formula  symmetry  system  theory  remark  result  experiment
Sn₂Mg₂SbPAs₂  P1  -  PBEsol  -  theoretical minimum vertical band gap 0.420 eV  -
Fe7Al  Fm-3m  -  r²SCAN  -  cell volume per atom 12.1 Å³ per atom  -
PtNiF2  R-3m  +2.4% biaxial strain in the (0001) plane  r2SCAN+rVV10  -  cell volume per atom 14.5 Å³ per atom  -
alpha-tellurium dioxide  P4₁2₁2  +3% biaxial strain in the (001) plane  DD-RSH-CAM  -  theoretical Eg 4.46 eV  unstrained TeO2 (α, P41212): optical gap 3.75 eV
Fr₂NiF₅ (francium nickel fluoride)  P4/mmm  on the lattice of Fr2PdF5  r²SCAN  -  net spin moment 0.12 Bohr magnetons per atom  -
alpha-quartz germanium dioxide  P3₁21  -0.75% uniaxial strain along [1-100]  HSE06  -  theoretical minimum vertical band gap 5.625 eV  unstrained GeO2 (hexagonal, quartz type, P3121): band gap 6.6 eV
YInCl₆ (yttrium indium chloride)  C2  -  PBEsol0  -  median optical excitation energy 10.79 eV  -
strontium molybdate  I4₁/amd  -  PBEsol  -  theoretical minimum vertical band gap 3.894 eV  -
IrRuO3  Pm-3m  -  PBEsol  doubtful: two programs disagree under PBEsol  reflectance (589 nm) 78.31 %; optical constant n at 589 nm 0.780; imaginary refractive index (589 nm) 3.349  -
MgCoPt2B  P4/mmm  on the lattice of MgCoNi2B  r²SCAN  -  mean nearest-neighbour distance 2.058 Å; average distance from the Pt site to its 2 nearest neighbors 1.909 Å  -
C₁₁H₂₀N₂O₃  P1  at 2 GPa  rVV10  doubtful: the cell isn't fully relaxed  cell volume per atom 7.4 Å³ per atom  C11H20N2O3 (P1) at ambient pressure: volume 8.64 Å³/atom (298 K, diffraction)
CrTe2  -  sheet  r²SCAN  -  lowest ω_opt(Γ) (< 0 if imaginary) 94.90 cm-1  -
WCo₃Si₄ (tungsten cobalt silicide)  R3  -  PET-OMat-S (machine-learned potential)  -  lowest ω_opt(Γ) (< 0 if imaginary) 122.5 cm-1  -
C9H6CrO3  P21/m  at 1 GPa  DD-RSH-CAM  -  theoretical Eg 5.96 eV  -
Sn₂H₆Cl₅SeTa  Cmc2₁  -  r2SCAN+D3(BJ)  doubtful  electron effective mass m* 3.87 m_e  -
RbCrI₃ (rubidium chromium iodide)  C2/m  spins ferromagnetic  WC  -  maximum spin magnetic moment on a single atom 3.932 μ_B  -
Cr-Rh-Pb compound CrRh₂Pb  I4/mmm  -  TM  -  net spin moment 0.00 Bohr magnetons per atom  -
ZnCoBa₂O₂S₂  P3m1  +3.6% biaxial strain in the (0001) plane  PBEsol  doubtful  electron effective mass m* 7.53 m_e  -
MgCd3Zn2S6  P3m1  -  PBEsol  -  cell volume per atom 22.5 Å³ per atom  -
Mn-Li-Au compound MnLi₄Au  Cmmm  -  r²SCAN  not the ground state  cell volume per atom 15.9 Å³ per atom  -
BaCuO2  Cmmm  +1.6% uniaxial strain along [010]  PET-MAD-S 1.6 (machine-learned potential)  -  E_strain 2.629 meV per atom; uniaxial stress (tension positive) 3.420 GPa  -
ZnAg₂SiSe₂Te₂  C2  -1% uniaxial strain along [100]  r²SCAN  -  lattice parameter a 13.79 Å; b lattice parameter 5.857 Å; lattice constant c 5.797 Å; crystallographic density Dx 5.594 g cm⁻³; mean nearest-neighbour distance 2.473 Å; smallest first-neighbour distance of silver 2.643 Å  -
C₂H₈ClN₅O  P1̄  -4.5% uniaxial strain along [001], other dimensions held  TASK  -  theoretical minimum vertical band gap 5.342 eV  -
Ti-W-Co compound Ti₅WCo₄  P4/mmm  at 10 GPa  PET-OMat-S (machine-learned potential)  -  cell volume per atom 13.1 Å³ per atom  -